compound, space group, system, theory, remark, highest phonon wavenumber at q = 0 (without LO–TO splitting) [cm⁻¹], measured
tetragonal Ba₃FInO₄, I4/mcm, -, SevenNet-l3i5 (machine-learned potential), without LO-TO splitting, 577, -
tetragonal AuIn₄Pd₅, P4/mmm, -, MACE-MPA-0 (machine-learned potential), without LO-TO splitting, 149, -
triclinic C₁₄H₁₆N₂O₆, P1̄, at a pressure of 8 GPa, r2SCAN+D3(BJ), without LO-TO splitting, 3670, -
rhombohedral CsO₃RbSn₂, R3̄m, -, MACE-MPA-0+D3(BJ) (machine-learned potential), without LO-TO splitting, 590, -
Y2Cd3Si2, C2/m, -, PET-OMat-S (machine-learned potential), without LO-TO splitting, 405, -
NbWMo2Co12, P-6m2, -, PET-OMat-S (machine-learned potential), without LO-TO splitting, 294, -
tetragonal AgMgY₂, P4mm, -, PET-OMat-S (machine-learned potential), without LO-TO splitting, 228, -
Gd2MoO2, I4/mmm, -, PET-OMat-S (machine-learned potential), without LO-TO splitting, 464, -
Si4CN3, Cmmm, -, PET-MAD-S 1.6 (machine-learned potential), without LO-TO splitting, 642, -
tetragonal Bi₂HgSn₂, I4/mmm, -, PET-OMat-S (machine-learned potential), without LO-TO splitting, 121, -
tetragonal Fe₉Mn₂Pd, P4/mmm, -, SevenNet-l3i5 (machine-learned potential), without LO-TO splitting, 293, -
tetragonal Ag₄Bi₃SbZn₄, I4mm, -, PET-OMAD-S (machine-learned potential), without LO-TO splitting, 155, -
hexagonal AgCd₃CuY₃Zn, P6̄, -, PET-OMat-S (machine-learned potential), without LO-TO splitting, 166, -
rhombohedral As₂S₂Se, R3̄m, -, rev-vdW-DF2, without LO-TO splitting, 318, -
TiO2, P63/mmc, at 2 GPa, PBEsol, without LO-TO splitting, 1034, "TiO2 (P42/mnm) at ambient pressure: highest zone-centre phonon 828 cm⁻¹ (300 K, polarised Raman)"
Ba2CaF6, I4/mmm, -, PET-MAD-S 1.6 (machine-learned potential), without LO-TO splitting, 489, -